## MnP-type nickel monosilicide
PBEsol results
average volume per atom: 11.8 Å³ per atom
experiment: volume = 12.15 Å³/atom (diffraction)

## monoclinic Ge3Si2C in Cm
r2SCAN results
remark: doubtful: it includes the strain energy of another functional's geometry
formation energy per atom: 0.40 eV atom⁻¹

## orthorhombic Cs2CoSe2 in Ibam, biaxially strained by -0.8% in the (100) plane
PBEsol results
remark: not the ground state
distance from cobalt to the furthest atom in its first coordination sphere: 2.399 angstrom
relative change in the (100) interplanar spacing: 1.028 %

## orthorhombic In2Ga3As5 in Imm2
PBE results
average volume per atom: 26.0 Å³ per atom